Computed values

At the r²SCAN level, Ni₂Ir₂Pt (space group I4/mmm) shows a formation energy from the elements of 0.0 eV/atom.
According to r²SCAN, Ge₃As₄ (space group I-42m) has a formation energy from the elements of 0.0 eV/atom.
According to r²SCAN+rVV10, Ti₂GeO₆ (space group I4₁/amd) has a formation energy from the elements of -2.8 eV/atom.
According to GGA-PBEsol, W2Re4CN (space group P-6m2) has a formation energy from the elements of -0.2 eV/atom.
When S (monoclinic, P21/c) is measured, the formation enthalpy is 0.071 kcal/mol (298.15 K). According to HSE06+D3, rosickyite (S) has a formation energy from the elements of 0.0 eV/atom.
According to r²SCAN, Rb₄NbInP₄ (space group I222) has a formation energy from the elements of -0.6 eV/atom.
Experiment gives Si3N4 (P63) a formation enthalpy of -828 kJ/mol (powder, 298.15 K, fluorine combustion calorimetry). At the r²SCAN level, Si₃N₄ (space group P-43m) shows a formation energy from the elements of -1.0 eV/atom.
When As2O3 (P21/c) is measured, the formation enthalpy is -313 kcal/mol for As4O6, or -1.36 eV/atom (monoclinic, 298 K). At the r²SCAN+rVV10 level, claudetite (As₂O₃) (space group P2₁/c) shows a formation energy from the elements of -1.3 eV/atom.
At the r²SCAN level, HgGa₂SiSb₄ (space group I-42m) shows a formation energy from the elements of -0.1 eV/atom.
At the r²SCAN level, Sc2NS (space group R-3m) shows a formation energy from the elements of -2.1 eV/atom.
Experiment gives RuS2 (Pa-3) a formation enthalpy of -197 kJ/mol (single crystal). According to HSE, laurite (RuS₂) has a formation energy from the elements of -0.8 eV/atom.
At the r²SCAN+rVV10 level, MgMo₂N₄H₂ (space group P-3m1) shows a formation energy from the elements of -0.8 eV/atom.
At the HSE level, MgZrN₂ (space group P3m1) shows a formation energy from the elements of -1.4 eV/atom.
When GaS (P63/mmc) is measured, the formation enthalpy is -209.3 kJ/mol (298 K). At the r²SCAN level, GaS (space group P-3m1) shows a formation energy from the elements of -0.8 eV/atom.
According to r²SCANh, Ga₂GeTe (space group I-42d) has a formation energy from the elements of -0.3 eV/atom.
According to r²SCAN+U, TaMoO₄ (space group P2/c) has a formation energy from the elements of -2.7 eV/atom.
According to r²SCAN+rVV10, Ag₂Te₁₇ (space group C2) has a formation energy from the elements of 0.0 eV/atom.
At the r²SCAN level, Cs₄Tl₂Ti₂O₇ (space group P2₁/c) shows a formation energy from the elements of -2.2 eV/atom.
At the r²SCAN level, VFe3 (space group Fm-3m) shows a formation energy from the elements of -0.1 eV/atom.
According to r²SCAN, PtCu₃Be₄ (space group I4/mmm) has a formation energy from the elements of -0.3 eV/atom.
According to r²SCAN, V2P3 (space group C2/m) has a formation energy from the elements of -0.7 eV/atom.
At the r²SCAN level, LiMgTa₂S₄Cl (space group P-6c2) shows a formation energy from the elements of -1.5 eV/atom.
At the r²SCAN level, CsInBi₂Sb₂ (space group Pnma) shows a formation energy from the elements of -0.3 eV/atom.
At the r²SCAN level, Ca7ZrTi8N16 (space group P4mm) shows a formation energy from the elements of -1.6 eV/atom.